Simulation summary

Formula  Space group  Case  measured  Method  Remark  Result
w-Al0.83Sc0.17N with mutually compensating cation and nitrogen vacancies (4.17% and 4.17% of the respective sublattices)  -  zero stress, one Al38Sc8N46 special quasirandom structure (SQS)  -  PBEsol  -  a lattice parameter 3.211 Å; c-axis length 4.947 Å
polar orthorhombic ZrO2 (No. 29) with 6.25% of the anions replaced by N and 3.12% of the O sites vacant to balance charge  -  variable-cell relaxation to zero stress, Zr32O58N4 supercell  -  r²SCAN  not checked against measurements; the polar phase is strongly distorted; a more distorted form of the stress-free polar phase is lower  a lattice parameter 5.237 Å; lattice parameter b 5.095 Å; c-axis length 5.122 Å
Ca5Pb3  P6_3/mcm, no. 193  -  -  r²SCAN  -  unit-cell parameter a 9.418 Å; unit cell dimension c 6.909 Å
ZnO, layered hexagonal, buckling suppressed by constraint, Cd dopant on 50% of cation sites  -  zero stress, one Zn24Cd24O48 special quasirandom structure (SQS)  -  r²SCAN  not checked against measurements  a lattice parameter 3.629 Å; c-axis length 4.647 Å
wurtzite-type AlN with magnesium substituted on 16.7% and zirconium on 16.7% of the cation sites  -  (0001) growth plane, -3% biaxial strain, disorder represented by a single quasi-random Al32Mg8Zr8N48 supercell  -  LDA  not checked against measurements  a lattice parameter 3.129 Å; c-axis length 5.141 Å
polar orthorhombic (Pca21) Hf0.5Zr0.5O2 with Er on 18.8% of the cation sites and compensating vacancies on 4.69% of the O sites  -  zero stress, one Hf13Zr13Er6O61 special quasirandom structure (SQS)  -  PBEsol  not checked against measurements; the polar phase is strongly distorted; a more distorted form of the stress-free polar phase is lower  a lattice parameter 5.227 Å; lattice parameter b 5.110 Å; c-axis length 5.114 Å
rock salt GaN with Sc on 33.3% of the cation sites  -  stress-free, one quasi-random Ga32Sc16N48 cell  -  r2SCAN+rVV10  -  a lattice parameter 4.315 Å
wurtzite-type ZnO with beryllium substituted on 25% of the cation sites  -  (0001) growth plane, -3% biaxial strain, disorder represented by a single quasi-random Zn36Be12O48 supercell  -  r2SCAN+rVV10  not checked against measurements  a lattice parameter 2.996 Å; c-axis length 5.132 Å
8-formula-unit perovskite BaTiO3 cell containing 2 H in interstitial positions and 1 vacant Ba site  -  most favorable arrangement found, cell and ions relaxed, space group P1, referred to pseudo-cubic axes a ≤ b ≤ c  -  LDA  not checked against measurements  unit cell parameter a 3.910 Å; b 3.964 Å; cell length c 3.977 Å; V per formula unit 61.63 Å³; average bond angle at anions shared by neighboring octahedra 172.3 degrees; maximum angular distortion of the unit cell from 90° 0.1 degrees
Al2IrLi  Fm-3m, no. 225  -  a = 6.006 Å (diffraction)  PBEsol  -  unit-cell parameter a 5.993 Å
layered hexagonal (held flat) AlN with Hf on 6.25% of the cation sites and compensating vacancies on 2.08% of the cation sites  -  stress-free, one quasi-random Al44Hf3N48 cell  -  PBEsol  not checked against measurements  a lattice parameter 3.327 Å; c-axis length 4.205 Å
AlN, layered hexagonal, buckling suppressed by constraint, Gd dopant on 16.7% of cation sites  -  epitaxially strained to the (0001) plane of the wurtzite phase at -3% biaxial strain, single Al40Gd8N48 SQS  -  LDA  not checked against measurements  a lattice parameter 3.112 Å; c-axis length 5.661 Å